Computed values

Task: estimate the r²SCAN+D3(BJ) result for Sr3SSe2 in P-3m1 (at 0.5 GPa).
Answer: ε(0) 10.0

Task: estimate the LDA result for TaCoGe in F-43m.
Answer: ε(0) 28.7

Q: What does r²SCAN+D3(BJ) give for MgHfSiO5 in Cc?
A: The ε(0) is 10.6.

As measured, GeO2 (P42/mnm) has a static permittivity of 14.5 (single crystal, in the basal plane, infrared reflectance).
Q: What does PBEsol give for GeO2 in C2/c?
A: The ε(0) is 6.6.

Q: What does r²SCAN+D3(BJ)-ATM give for Li2SnO3 in Cmmm?
A: The ε(0) is 10.5.

Q: What does PBEsol give for SrCa5S2Se4 in C2/m?
A: The ε(0) is 12.1.

Task: estimate the PBEsol result for Mg2GaBiO6 in R3 (-3% biaxial strain in the (10-10) plane).
Answer: ε(0) 13.2

Experimentally, unstrained Li2O (Fm-3m) has a static permittivity of 6 (at 7-15 GHz, before irradiation, microwave cavity perturbation).
Q: What does r²SCAN+D4 give for Li2O in Pnma (-0.5% uniaxial strain along [010])?
A: The ε(0) is 12.8.

Q: What does r2SCAN give for MgCd2ZnTe4 in R3m?
A: The ε(0) is 9.9.

Experiment gives unstrained Mg2SiO4 (forsterite, Pnma) a static permittivity of 6.2 (at 1 MHz).
Task: estimate the r2SCAN result for Mg2SiO4 in Cmc21 (+2.4% biaxial strain in the (001) plane).
Answer: ε(0) 21.5

Q: What does PBEsol give for Li2ClBr in P-4m2 (at 2 GPa)?
A: The ε(0) is 4.4.

Task: estimate the PBEsol result for Ba2GaTaO6 in Fm-3m.
Answer: ε(0) 27.4